DFT results

Compound & Symmetry & Case & Theory & Remark & Result & measured \\
\hline
rutile TiO₂ & #136 & Si_Ti center & r2SCAN with HSE06 band edges & - & donor level (+1/0) above E_v 0.28 eV; donor level (+1/0) below E_c 3.10 eV & - \\
As₂SO₆ & #18 & Al_As center & DD-RSH-CAM & further charges may be stable & acceptor level (0/-1) above E_v 4.95 eV; acceptor level (0/-1) below E_c 2.50 eV; double acceptor level (-1/-2) above E_v 5.66 eV; double acceptor level (-1/-2) below E_c 1.80 eV & - \\
Cu₂WO₅(10-1) surface & #12 & outermost layer O, subsurface O & r2SCAN meta-GGA & - & surface energy σ 0.29 J/m^2 & - \\
Cu₃Mo₂O₉ & #2 & - & r2SCAN meta-GGA & - & cell volume per atom 13.4 Å³ per atom & Cu3Mo2O9 (Pna21): volume 13.74 Å³/atom (diffraction) \\
Mg₈ZnGa₂(001) surface & #12 & outermost layer Mg, subsurface Ga & r2SCAN meta-GGA & - & surface energy σ 0.82 J/m^2 & - \\
LaCo₄B(0001) surface & #191 & outermost layer 3 Co, subsurface LaB₂ and, on the other side, outermost layer LaCo₂, subsurface 3 Co & r2SCAN meta-GGA & - & surface energy averaged over both terminations 1.80 J/m^2; average isotropic surface stress (positive = tensile) 0.4 N/m & - \\
Ba₃Co(CN)₃(0001) surface & #176 & outermost layer Ba3Co(CN)3, subsurface Ba3Co(CN)3, from the bulk band edges & r2SCAN meta-GGA & - & VBM depth below vacuum 2.20 eV & - \\
Y₄Ga₂O₉ & #14 & N_O center, Wyck. 4e, frac. coords [0.32, 0.73, 0.39] & r2SCAN with HSE06 band edges & - & PL band width W(300 K) for electron capture by the 0 state 0.70 eV & - \\
Sc₂CrF₈(221) surface & #12 & outermost layer F (out of CrF₂), subsurface 2 F, Sc (out of ScF) and ScF and, on the other side, outermost layer F (out of ScF), subsurface CrF (out of CrF₂) and 2 F & r2SCAN+U & - & surface energy averaged over both terminations 0.45 J/m^2; average isotropic surface stress (positive = tensile) 0.5 N/m & - \\
BaZr(BO₃)₂ & #148 & F_O center & r2SCAN with HSE06 band edges & - & transition level (+1/-1) above E_v 4.75 eV; transition level (+1/-1) below E_c 1.31 eV & - \\
β-Ga₂O₃ & - & Snᵢ diffusion, q=+2 & r2SCAN meta-GGA & this method missed its lab check & barrier height for migration in the [0 1 0] direction 1.14 eV & - \\
La₁.₂₅In₀.₇₅O₃ & #206 & randomly substituted solid solution & HSE06 hybrid DFT & The cell didn't keep the structure that is given, since its atoms moved up to 0.9 Å from their sites, so its values are those of a distorted form & calculated VBM–CBM gap 3.86 eV & - \\